First-principles data

* SnGe₂SeTe₂ in No. 8, gold on the germanium site (site 1 of 2), sublattice concentration 1/8: PBE calculated max. energy gap near EF 0.412 eV, calculated E_gap (HOMO-LUMO) 0.000 eV
* stishovite (SiO2) in P42/mnm, N substituting for O, under +1% of biaxial strain in the (001) plane, 12.5% N: HSEsol calculated max. energy gap near EF 3.517 eV, calculated E_gap (HOMO-LUMO) 1.998 eV, net spin magnetic moment per cell 1 μB, maximum atom-resolved spin moment 0.609 μB; vs lab value: undoped SiO2 (P42/mnm): optical gap = 8.75 eV (single crystal, 290 K, optical absorption threshold)
* ordered Hf₀.₅Ti₀.₅O₂ in No. 8, nitrogen on the oxygen site (next to 1 Hf and 2 Ti), 12.5% N substitution: revPBE calculated max. energy gap near EF 1.623 eV, calculated E_gap (HOMO-LUMO) 0.524 eV; vs lab value: Hf0.5Ti0.5O2 (orthorhombic, Pbcn): optical gap = 3.42 eV (nanostructure, nanocrystalline sputtered film, allowed indirect transition, optical transmission)
* strontium dichloride (SrCl₂) in No. 58, bromine on the chlorine site, sublattice concentration 1/16: PBEsol calculated max. energy gap near EF 5.032 eV, calculated E_gap (HOMO-LUMO) 5.032 eV; vs lab value: undoped SrCl2 (Fm-3m): band gap = 7.5 eV (Cl K and L2)
* In2Ga3AlAs6 in P3m1: r2SCAN calculated max. energy gap near EF 0.280 eV, calculated E_gap (HOMO-LUMO) 0.280 eV
* ordered AlAs₀.₇₅P₀.₂₅ in No. 215: LDA calculated max. energy gap near EF 1.426 eV, calculated E_gap (HOMO-LUMO) 1.426 eV
* ordered Ba₀.₅Sr₀.₅TiO₃ in No. 38, niobium on the titanium site, sublattice concentration 1/8: AM05 calculated max. energy gap near EF 1.811 eV, calculated E_gap (HOMO-LUMO) 0.000 eV; vs lab value: Ba0.5Sr0.5TiO3 (alloy, Pm-3m): optical gap = 3.05 eV (film, spin-coated at 5500 rpm on Si, annealed at 850 C, Tauc plot from reflectance)
* β-TaNO: PW91 calculated max. energy gap near EF 1.926 eV, calculated E_gap (HOMO-LUMO) 1.926 eV; vs lab value: band gap = 2.4 eV (powder, diffuse reflectance)
* aluminium nitride (AlN), nanosheet: HSE06@PBE calculated max. energy gap near EF 4.106 eV, calculated E_gap (HOMO-LUMO) 4.106 eV
* Mg3Al2N4 in C2/c: r2SCAN calculated max. energy gap near EF 3.412 eV, calculated E_gap (HOMO-LUMO) 3.412 eV
* CdSc₂S₄ in No. 141, calcium on the cadmium site, sublattice concentration 1/4: PBEsol calculated max. energy gap near EF 1.208 eV, calculated E_gap (HOMO-LUMO) 1.208 eV; vs lab value: undoped CdSc2S4 (spinel, Fd-3m): optical gap = 2.3 eV (optical absorption)
* WO3 in Im-3: HSE03 calculated max. energy gap near EF 1.168 eV, calculated E_gap (HOMO-LUMO) 1.168 eV; vs lab value: WO3 (phase not stated): band gap = 2.7 eV (indirect, approximate)
* TiSiO4 in P2, In substituting for Ti (site 2 of 2), 1 in 6: r2SCAN calculated max. energy gap near EF 3.998 eV, calculated E_gap (HOMO-LUMO) 0.000 eV
* Zn₅MgO₆ in No. 146, chlorine on the oxygen site (site 4 of 4), 16.7% Cl substitution: PBEsol+D3 calculated max. energy gap near EF 1.262 eV, calculated E_gap (HOMO-LUMO) 0.000 eV
* Ge3N4 in P31c: HSE06@PBE calculated max. energy gap near EF 3.684 eV, calculated E_gap (HOMO-LUMO) 3.684 eV
* WSSe in No. 8: HSE06@PBE (remark: doubtful: the step to a band edge, which was taken from another method's bands, may not hold here) calculated max. energy gap near EF 1.296 eV, calculated E_gap (HOMO-LUMO) 1.296 eV; vs lab value: WSSe (P3m1): optical gap = 1.84 eV (film, 1 layer, photoluminescence band centre)
* BiSbSe₂Br₂ in No. 11: HSE06@PBE calculated max. energy gap near EF 1.844 eV, calculated E_gap (HOMO-LUMO) 1.844 eV
* cubic gallium(III) phosphide, antimony on the phosphorus site, sublattice concentration 1/16: PBE calculated max. energy gap near EF 1.245 eV, calculated E_gap (HOMO-LUMO) 1.245 eV; vs lab value: undoped GaP (sphalerite, F-43m): band gap = 2.24 eV (298 K)
* ordered Sn₀.₂₅Si₀.₇₅O₂ in No. 71: PBEsol calculated max. energy gap near EF 3.561 eV, calculated E_gap (HOMO-LUMO) 3.561 eV
* ordered Sc₀.₂₅In₀.₂₅Al₀.₅N in No. 10, neutral nitrogen vacancy (next to 3 Al, 1 In and 2 Sc), supercell size: 32 atoms: PBEsol calculated max. energy gap near EF 1.371 eV, calculated E_gap (HOMO-LUMO) 0.000 eV
* Zr₇Sr₂O₁₆ in No. 148, neutral hydrogen interstitial, supercell size: 25 atoms: PBE calculated max. energy gap near EF 3.093 eV, calculated E_gap (HOMO-LUMO) 0.236 eV
* TiSiC₂ in No. 156: mBJ calculated max. energy gap near EF 1.361 eV, calculated E_gap (HOMO-LUMO) 1.361 eV
* Al7GaP4As4 in Pmm2, neutral As-on-P antisite (next to 4 Al), 32-atom cell: LDA (remark: doubtful) calculated max. energy gap near EF 1.192 eV
* ordered Si₀.₃₇₅Ge₀.₆₂₅ in No. 215: HSEsol calculated max. energy gap near EF 0.815 eV, calculated E_gap (HOMO-LUMO) 0.815 eV
* rhombohedral ZnIn2S4 in R3m: HSE06@PBE calculated max. energy gap near EF 1.389 eV, calculated E_gap (HOMO-LUMO) 1.389 eV; vs lab value: band gap = 2.86 eV (300 K, direct, allowed, optical)
* corundum-type rhodium sesquioxide, nitrogen on the oxygen site, 4.17% N substitution: optB88-vdW calculated max. energy gap near EF 0.506 eV, calculated E_gap (HOMO-LUMO) 0.000 eV; vs lab value: undoped Rh2O3 (corundum, R-3c): optical gap = 1.22 eV (298 K, indirect, reflectance)
* ordered ZrSnS₂.₅Se₁.₅ in No. 8, neutral selenium-on-tin antisite defect (next to 5 S and 1 Se), supercell size: 24 atoms: HSE06 calculated max. energy gap near EF 0.683 eV, calculated E_gap (HOMO-LUMO) 0.683 eV
* B₃NP₂ in No. 44, neutral boron-on-phosphorus antisite defect, supercell size: 30 atoms: HSE06@PBE calculated max. energy gap near EF 0.840 eV, calculated E_gap (HOMO-LUMO) 0.840 eV
* NiMnCl₄, nanosheet: HSE06 (remark: doubtful) calculated max. energy gap near EF 3.490 eV
* ordered InGa₀.₅Al₀.₅O₃ in No. 146, neutral gallium vacancy, supercell size: 40 atoms: PBE calculated max. energy gap near EF 1.884 eV, calculated E_gap (HOMO-LUMO) 0.000 eV
* ordered Si₀.₅Ge₀.₅ in No. 8, arsenic on the germanium site (site 5 of 5), sublattice concentration 1/15: PBEsol calculated max. energy gap near EF 0.285 eV, calculated E_gap (HOMO-LUMO) 0.000 eV; vs lab value: Si0.5Ge0.5 (alloy, amorphous): optical gap = 1.45 eV (film, hydrogenated a-Si,Ge:H, about 50 at.% Ge, glow discharge, Tauc plot)
* Sn₂Ge₄Se₃Te₃ in No. 8: r2SCAN calculated max. energy gap near EF 0.594 eV, calculated E_gap (HOMO-LUMO) 0.594 eV